Simulation summary

When HoMn2Si2 (I4/mmm) is measured, the volume is 15.93 Å³/atom (diffraction). With r²SCAN, we obtain for HoMn₂Si₂ [I4/mmm] a volume of 15.6 Å³ per atom.
As measured, Ti (P63/mmc) has a volume of 17.66 Å³/atom (diffraction). Calculations on alpha-Ti [P63/mmc] with GGA-PBE yield a volume of 17.4 Å³ per atom.